CdHf3C (No. 63)
functional: DFT-r2SCAN
E_f: -0.53 eV per atom

AlGa4N2P3 (No. 160)
functional: PET-OMat-S (machine-learned potential)
remark: without LO-TO splitting
maximum zone-center phonon frequency (no LO-TO splitting): 597 1/cm

CdAg2AuSc4 (No. 166), [0001] axis strained uniaxially by +1%
functional: PET-OMat-S (machine-learned potential)
volume: 20.7 Å³/atom

Ca4Zr3O10 (I4/mmm), at 2 GPa
functional: r2SCAN+rVV10
calculated band gap: 3.74 eV

Mg3LiHg2 (P4/mmm)
functional: DFT-PBEsol
electronic DOS in a window of about ±0.2 eV centered on the Fermi energy: 0.264 states/eV per atom

Zn3Hf2Zr (No. 123), fixed ZrTi2Zn3 cell
functional: DFT-PBEsol
electronic DOS in a window of about ±0.2 eV centered on the Fermi energy: 0.212 states/eV per atom

AlWMo2 (No. 123)
functional: PET-MAD-S 1.6 (machine-learned potential)
lowest q = 0 optical phonon frequency ν_opt (minus sign if imaginary): 140.5 1/cm

ZrSe3 (No. 63), 4.5 GPa
functional: HSE06+D3(BJ)
remark: doubtful
calculated minimum direct band gap: 0.928 eV

Cu4Cr (No. 87)
functional: DFT-r2SCAN
volume: 12.2 Å³/atom

FeSbO4 (No. 109)
functional: DFT-r2SCAN
largest atomic spin magnetic moment: 4.015 Bohr magnetons

B2SbAs (No. 115)
functional: rMGGAC
calculated band gap: 0.91 eV

Y2SrS3 (No. 164), P-3m1 atomic arrangement with 17% mixed pairs
functional: r2SCAN-L
remark: doubtful: it includes the strain energy of another functional's geometry
E − E(P-3m1 order, 33% unlike pairs): 7.790 meV atom⁻¹

MoIr3Pt2 (C2/m)
functional: DFT-HSE06
electronic DOS in a window of about ±0.2 eV centered on the Fermi energy: 0.638 states/eV per atom

ScIn3O6 (No. 148)
functional: vdW-DF2
effective mass of electrons: 0.25 m_e

Cd4Mg2Se5S (No. 1), fixed Mg2Hg4Se5S cell
functional: DFT-HSE06
calculated band gap: 2.12 eV

NiCr4InSe8 (No. 216)
functional: DFT (LDA)
remark: doubtful
net magnetic moment μ: 0.78 μB per atom

C18H12N4 (No. 2)
functional: r2SCAN+D4+SOC
remark: doubtful: it includes the strain energy of another functional's geometry
E_f: 0.07 eV per atom

CrBaSe3 (No. 221)
functional: r2SCAN-L
remark: not the ground state
net magnetic moment μ: 0.57 μB per atom

AlMnBi2O6 (No. 123)
functional: DFT-r2SCAN
E_f: -1.87 eV per atom

KFeO3 (Pm-3m)
functional: rev-vdW-DF2
volume: 11.0 Å³/atom

Sb4N6S (No. 58)
functional: DFT-r2SCAN
effective mass of electrons: 0.32 m_e

B2 ZnCu
functional: PET-OMat-S (machine-learned potential)
volume: 13.0 Å³/atom
lab value: volume 12.77 Å³/atom (diffraction)

Cs3PoF (Pm-3m)
functional: DFT-HSE06
calculated band gap: 2.43 eV

BiIrS (No. 198), [001] axis strained uniaxially by -2.4%
functional: DFT-HSE06
remark: doubtful
direction-averaged hole mass mh (harmonic mean): 0.361 m_e